First-principles data

ZrSi2O6 [C2] was studied in DFT (PBEsol), where its calculated smallest valence-to-conduction band gap at the same k-point equals 5.478 eV.
AlScIn2O6 [P-6m2] was studied in SevenNet-0 (machine-learned potential) (remark: without LO-TO splitting), where its ω_max(Γ) equals 686 1/cm.
Within DFT (PBE), CoCuNb2 [P4/mmm] (-1% uniaxial strain along [110]) is found to have a volume of 14.6 Å³/atom.
Within r²SCAN+D3(BJ), ordered Sb2Te0.5Se0.5 [P-3m1] (remark: doubtful) is found to have an electronic density of states near the Fermi level (within about 0.4 eV) of 0.411 states/eV per atom.
Within DFT-LDA, NbCs3O8 [I-42m] is found to have a conduction-band effective mass of 1.62 m₀.
Within r²SCAN+D3(BJ), ordered In0.75Ga0.25Te0.5Se0.5 [P3m1] is found to have a volume of 31.4 Å³/atom.
As measured, Ba2TiO4 (P21/c) has a volume of 17.61 Å³/atom (diffraction). Within DFT (PBE), barium orthotitanate [I4/mmm] is found to have a volume of 15.8 Å³/atom.
A free-standing 2D crystal of indium(III) chloride was studied in PW91, where its calculated energy gap equals 3.99 eV.
Within DFT (PBEsol), VTiNb2O8 [Cm] (-0.8% biaxial strain in the (001) plane) is found to have a magnetization M of 0.17 Bohr magnetons per atom.
Mg2Na2CSe [Pmm2] was studied in PW91+SOC, where its electronic density of states near the Fermi level (within about 0.2 eV) equals 0.065 states/eV per atom.
Co2Hf [Fd-3m] (-1% biaxial strain in the (001) plane) was studied in AM05, where its magnetization M equals 0.15 Bohr magnetons per atom.
WRuO5 [Amm2] was studied in r2SCAN meta-GGA (remark: doubtful: it includes the strain energy of another functional's geometry), where its ΔEf equals -1.71 eV per atom.
MgGeO2 [P4/nmm] was studied in vdW-DF-cx (remark: without LO-TO splitting), where its ω_max(Γ) equals 723 1/cm.
Within DFT (PBE), a sheet of WS2 (-1.5% biaxial strain in its plane) is found to have an electron affinity (EA) of 3.50 eV.
Within DFT (PBEsol), CuAu-ordered InGaSb2 [P-4m2] (+1.2% uniaxial strain along [100]) (remark: without LO-TO splitting) is found to have an ω_max(Γ) of 201 1/cm.
Within DFT (PBE), Sn2CO6 [C222] is found to have a ΔEf of -1.06 eV per atom.
Within DFT (PBEsol), rock-salt MgSe [Fm-3m] (remark: without LO-TO splitting) is found to have an ω_max(Γ) of 190 1/cm.
ordered GaP0.5Sb0.5 [P3m1] was studied in r2SCAN meta-GGA (remark: doubtful: it includes the strain energy of another functional's geometry), where its ΔEf equals -0.28 eV per atom.
Li2SnWO6 [P4/m] was studied in HSE06 hybrid DFT, where its calculated energy gap equals 3.41 eV.
Within rev-vdW-DF2, ZrTi2S3Se3 [P3m1] (+1.5% uniaxial strain along [1-100]) is found to have a strain averaged over the two transverse directions of -0.330 %.
NiRuGeSi [P21] was studied in DFT (PBEsol), where its d_min(Si–first shell) equals 2.402 angstrom and its longest Si bond length in the first coordination shell equals 2.976 angstrom.
VTiAs4 [Pnnm] was studied in DFT (PBE), where its ΔEf equals -0.44 eV per atom.
Within rigid-ion Morse (force field), NiZn2O3 [P-3m1] (-3% biaxial strain in the (0001) plane) is found to have a total energy per atom referenced to zero strain of 21.85 meV/atom and an average in-plane normal stress (+ tensile, − compressive) of -13.49 GPa.
Within WC, Al4CdO7 [C2/c] (+2.4% uniaxial strain along [100], other dimensions held) is found to have a calculated energy gap of 2.94 eV.